Calculated properties

Compound & Space group & Case & Theory & Remark & Result & measured \\
\hline
Ti$_4$CaSrBa$_2$O$_{12}$ & I4/mmm, No. 139 & biaxial ε$_∥$ = -2%, (110) plane & PET-OMat-S (machine-learned potential) & - & volume 12.3 Å³/atom & - \\
Pb6OTe5 & C2/m & +2.4% biaxial strain in the (001) plane & DFT (PBE) & - & a 24.07 Å; b-axis length 4.664 Å; cell parameter along the c axis 7.721 Å; mass density 7.655 g/cm^3; ⟨d$_{NN}$⟩ 2.922 Å; shortest center-to-vertex distance in the O coordination polyhedron 2.231 Å & - \\
SnSiO$_4$ & P2, No. 3 & biaxial ε$_∥$ = +1.6%, (100) plane & MACE-MPA-0 (machine-learned potential) & - & strain energy 1.458 meV per atom; average in-plane normal stress (+ tensile, − compressive) 0.994 GPa & - \\
cubic perovskite TiSrO$_3$ & - & biaxial ε$_∥$ = -3%, (111) plane & rigid-ion Morse (force field) & - & volume 11.5 Å³/atom & unstrained TiSrO3 (Pm-3m): volume 11.85 Å³/atom (diffraction) \\
Al$_2$RuBiO$_6$ & R3, No. 146 & - & DFT (PBEsol) & - & DOS within ~0.2 eV of E$_F$ 0.431 states/eV per atom; spin polarization ratio near the Fermi energy -92.63 %; largest atomic spin magnetic moment 0.746 μB & - \\
ReMoO6 & P4/mmm & - & PET-OMat-S (machine-learned potential) & - & C$_{44}$ 90.71 GPa & - \\
Cs2S3 & Cmc21 & - & DFT-LDA & - & volume 30.5 Å³/atom & volume 34.21 Å³/atom (diffraction) \\
AlGa$_6$InN$_8$ & P$\bar{4}$2m, No. 111 & biaxial ε$_∥$ = -2.4%, (001) plane & GFN1-xTB (tight binding) & - & strain energy 6.773 meV per atom; average in-plane normal stress (+ tensile, − compressive) -3.460 GPa & - \\
HfSi$_3$C$_2$Ge$_2$ & Pm, No. 6 & - & GFN1-xTB (tight binding) & - & DOS within ~0.2 eV of E$_F$ 0.294 states/eV per atom & - \\
Al$_2$Ni$_5$Pt & R$\bar{3}$m, No. 166 & in the PtCu$_5$Al$_2$ lattice & DFT (PBE) & doubtful & DOS within ~0.2 eV of E$_F$ 0.849 states/eV per atom & - \\
MoW$_3$Se$_7$Te & P3m1, No. 156 & [1$\bar{1}$00] axis strained uniaxially by +2% & rev-vdW-DF2 & - & mean lateral strain ε$_{lat}$ -0.374 % & - \\
Li2AuP & Cmcm & - & PBE+D3(BJ) & - & volume 15.6 Å³/atom & - \\